{"formula": "cubic Cr2FeO4", "sg": "No. 227", "xc": "r²SCAN+D3", "remark": "D3 may have made this false", "cell volume per atom [Å^3/atom]": 10.3, "measured": "volume 10.50 Å³/atom (diffraction)"}